DFT results

Calculations on Rh2O3 in Ia-3, no. 206 with HSE yield a net spin moment of 0.00 μB per atom.

With r²SCAN+rVV10, we obtain for Pd2S3 in Pmmn, no. 59 a formation energy from the elements of -0.31 eV atom⁻¹.

With HSE06, intrinsic part, bands filled at 300 K, we obtain for Bi6HfTe2 in P-3m1, no. 164 an intrinsic spin Hall conductivity calculated with HSE06 of 138 ħ/e S/cm and a collinear spin Hall conductivity from HSE06 with spins parallel to the spin current of 123 ħ/e S/cm.

Calculations on Fr2Mg2(SO4)3 in P213 with HSE yield a formation energy from the elements of -1.97 eV atom⁻¹.

Calculations on W2HfO8 in P213, no. 198 with r²SCAN (remark: without LO-TO splitting) yield a maximum zone-center phonon frequency (no LO-TO splitting) of 1042 1/cm.

With r²SCAN+U, we obtain for GaCo4LiO8 in P63mc, no. 186 a net spin moment of 0.00 μB per atom.

With GGA-PBEsol, we obtain for Zn2MgSb3 in P21/c, no. 14 (temperature: 300) a lattice thermal conductivity along the most conductive direction at 300 K from the Boltzmann transport equation with PBEsol of 0.88 W/mK, a PBEsol-BTE mean phonon thermal conductivity at 300 K neglecting phonon-isotope scattering of 0.81 W/mK, a τ_4ph⁻¹/τ_tot⁻¹ of heat-carrying modes (300 K, BTE, PBEsol) of 20.2 %, a thermal-conductivity-weighted median phonon mean free path Λ_50 at 300 K (Boltzmann transport, PBEsol) of 35.2 nm, a PBEsol lattice thermal conductivity κ_a at T = 300 K from the Peierls–Boltzmann equation of 0.81 W/mK and a PBEsol phonon thermal conductivity in the b direction at 300 K from Boltzmann transport theory of 0.79 W/mK.

Calculations on Cr2O3 in Pbcn with r²SCAN+U yield a theoretical minimum vertical gap between the valence and conduction bands of 3.04 eV. Experiment gives Cr2O3 (corundum, R-3c) a smallest direct gap of 3.2 eV (film, 300 K, UV-Vis-IR absorption).

Calculations on TiFeBiSrO6 in R3, no. 146 with HSE06, on the structure from r²SCAN+U yield a high-frequency relative permittivity of 5.36.

Calculations on Sn6I5Cl7 in Pmn21, no. 31 with rev-vdW-DF2 yield a ρ_calc of 4.78 g/cm³ and a decomposition energy ΔE_d (compound minus competing phases) of 5 meV/atom.

With strained cells' levels (r²SCAN, without spin-orbit coupling), we obtain for Al2PbTe4 in Pccn, no. 56 (temperature: 600, bands: hse06, carriers: holes, doping: 19) a hole deformation potential of 1.5 eV.

Calculations on SrTl4Te3(110) surface in I4/mcm, no. 140 with r²SCAN (remark: perhaps lowered by a distortion) yield a specific surface energy of 0.23 J/m2.